- Zn2MgSe3 in P3m1, No. 156: PBEsol (remark: without LO-TO splitting) highest Γ-point phonon frequency 309 cm-1
- PbO in Pnma, at 1 GPa: r2SCAN+rVV10 (remark: without LO-TO splitting) highest Γ-point phonon frequency 533 cm-1
- delafossite silver indium oxide, ε_[11-20] = -3%, uniaxial: HSE06 (remark: without LO-TO splitting) highest Γ-point phonon frequency 622 cm-1; vs observed: unstrained AgInO2 (3-layer polytype, R-3m): highest zone-centre phonon 614 cm⁻¹ (powder, Raman)
- In4ZnMgO8 in F-43m, No. 216, ε_[111] = -1.5%, uniaxial: PBEsol (remark: without LO-TO splitting) highest Γ-point phonon frequency 584 cm-1
- TlMgInI2Br4 in C2: PBEsol (remark: without LO-TO splitting) highest Γ-point phonon frequency 237 cm-1
- sodium lutetium sulfide in R-3m, No. 166: PBEsol (remark: without LO-TO splitting) highest Γ-point phonon frequency 283 cm-1
- V2Ni in Fmmm, -1% biaxial strain in the (010) plane: MEAM (force field) (remark: doubtful: it relaxed to a cell whose proportions differ from the given one's by over 8%; without LO-TO splitting) highest Γ-point phonon frequency 344 cm-1
- AlGa3P2Sb2 in R3m, No. 160: vdW-DF2 (remark: without LO-TO splitting) highest Γ-point phonon frequency 390 cm-1
- Cu3SbS4 in P-43m, No. 215: r2SCAN (remark: without LO-TO splitting) highest Γ-point phonon frequency 304 cm-1; vs observed: Cu3SbS4 (I-42m): highest zone-centre phonon 344 cm⁻¹ (film, Raman)
- GaIn2P3 in Cmc21, No. 36: PBEsol (remark: without LO-TO splitting) highest Γ-point phonon frequency 360 cm-1
- Ga2Co in P4/mmm, No. 123: rev-vdW-DF2 (remark: without LO-TO splitting) highest Γ-point phonon frequency 288 cm-1
- VNbN2 in P3m1, No. 156: PET-MAD-S 1.6 (machine-learned potential) (remark: without LO-TO splitting) highest Γ-point phonon frequency 622 cm-1